Task: estimate the PBEsol result for the (110) facet of CoSi2 (space group P4/mmm, No. 123) (9.5 Å thick).
Answer: work function 4.78 eV
In experiments on CoSi2 (Fm-3m), the work function is 4.4 eV (approximate mid-value of reported values).

Q: What does PBEsol give for the (001) facet of NbV2Si6 (space group C222, No. 21) (6.4 Å thick)?
A: The work function is 4.29 eV.

Task: estimate the RPBE result for the (111) facet of Pd (space group Fm-3m, No. 225) (17.9 Å thick).
Answer: work function 5.07 eV
When it is measured, the work function is 5.67 eV ((111) face, from a review of measurements).

Q: What does PBE give for the (010) facet of TaMo5 (space group Cmmm, No. 65) (6.7 Å thick)?
A: The work function is 4.65 eV.